We ran DD-RSH-CAM with spin-orbit coupling on Cu2ZnGeSe2S2 in Pmn21 and found that its calculated E_g is 2.0 eV. Experimentally, Cu2ZnGeSe2S2 (alloy, I-4) has a band gap of 1.69 eV (film, external quantum efficiency edge).

When Na2SbOF5 in Pmn21 is calculated with r²SCAN+rVV10, the net magnetization is 0.0 μB per atom.

When the (010) surface of LiSr10Au3O15 in Cm is calculated with r²SCAN+rVV10, the surface energy σ is 0.8 J/m^2.

When SrBi2Se4 in R-3m is calculated with vdW-DF-cx, the volume per atom is 29 Å^3/atom.

When Pb2YSbO6 in C2 is calculated with r2SCAN, the volume per atom is 15 Å^3/atom. In experiments on Pb2YSbO6 (C2/c), the volume is 14.33 Å³/atom (300 K, diffraction).

When Ti3Pd2C2 in R-3m is calculated with r2SCAN, the volume per atom is 13 Å^3/atom.

When the (102) surface of NaLiSnTe2 in Pnma is calculated with r²SCAN+rVV10, the surface energy σ is 0.3 J/m^2.

When TbThPd in P42/mcm is calculated with r2SCAN (remark: 4f moments left out; the magnetic order is undecided), the maximum on-site magnetic moment is 0.06 μ_B, the spontaneous magnetization is 0.04 T and the absolute value of the spin polarization at E_F is 2 %.